Q: What does HSE06+D3 give for rhombohedral Cl6Cu2Te in R-3?
A: The theoretical energy band gap is 2.87 eV.

Q: What does DD-r2SCANH give for monoclinic BiLaNa2S2Te2 in P2/m?
A: The theoretical energy band gap is 2.56 eV.

Task: estimate the MS2 result for rhombohedral BP in R-3m.
Answer: theoretical energy band gap 1.28 eV
As measured, BP (adamantine, F-43m) has a band gap of 2.0 eV (300 K).

Task: estimate the HSE06 hybrid DFT result for orthorhombic Si2Zr in Cmcm (at 3 GPa).
Answer: theoretical energy band gap 0.00 eV
When Si2Zr (Cmcm) at ambient pressure is measured, the band gap is 0 eV (metallic, no gap).

Q: What does GW (G₀W₀@PBEsol) give for rocksalt ScSe in Fm-3m (+2% biaxial strain in the (001) plane)?
A: The theoretical energy band gap is 0.00 eV.

Task: estimate the DFT (PBEsol) result for alpha-Ta2C in P-3m1 (+3.6% shear strain between [11-20] and [1-100]).
Answer: theoretical energy band gap 0.00 eV
In experiments on unstrained Ta2C (P-3m1), the band gap is 0 eV (a metal, no gap).

Q: What does r2SCAN+D3(BJ) give for Pd3Ag in Cmmm?
A: The theoretical energy band gap is 0.00 eV.

Q: What does HSE06 hybrid DFT give for monoclinic BeTe2Zn in Cm?
A: The theoretical energy band gap is 2.79 eV.

Task: estimate the PBE0 result for FeSi-type RuSi in P213.
Answer: theoretical energy band gap 1.39 eV
Measurements on RuSi (P213) find a band gap of 0.31 eV (activated resistivity).

Task: estimate the HSE06 hybrid DFT result for tetragonal AsBr5Rb2 in I4mm.
Answer: theoretical energy band gap 3.40 eV

Q: What does GW (G₀W₀@r2SCAN) give for BaCaO2 in P4/mmm?
A: The theoretical energy band gap is 3.91 eV.

Q: What does DFT-LDA give for tetragonal NiPd5Ti2 in I4/mmm?
A: The theoretical energy band gap is 0.00 eV.

Task: estimate the r2SCAN meta-GGA result for tetragonal AgScSe2 in P-421m.
Answer: theoretical energy band gap 0.80 eV

Q: What does mBEEF give for orthorhombic ordered SrSe0.25Te0.75 in Cmmm?
A: The theoretical energy band gap is 2.53 eV.

Q: What does HSEsol give for B1 NZr (-1.2% uniaxial strain along [001])?
A: The theoretical energy band gap is 0.00 eV.
When unstrained NZr (NaCl type, Fm-3m) is measured, the band gap is 0 eV (a metal, no gap).

Q: What does HSE06 hybrid DFT give for rhombohedral ordered Sc0.5In0.5N in R3m (-1.5% biaxial strain in the (0001) plane)?
A: The theoretical energy band gap is 2.27 eV.